Simulation summary

- FeRu (Fd-3m): PET-OMat-S (machine-learned potential) (remark: not the ground state) bulk modulus B0 141 GPa
- rocksalt zirconium mononitride (#225): GGA-PBEsol bulk modulus B0 270 GPa [experiment: bulk modulus = 216 GPa (single crystal, from measured single-crystal elastic constants)]
- YInN2 (R-3m): PET-OMAD-S (machine-learned potential) bulk modulus B0 166 GPa
- scandium yttrium nitride ScYN2 (#123): MACE-MPA-0 (machine-learned potential) bulk modulus B0 184 GPa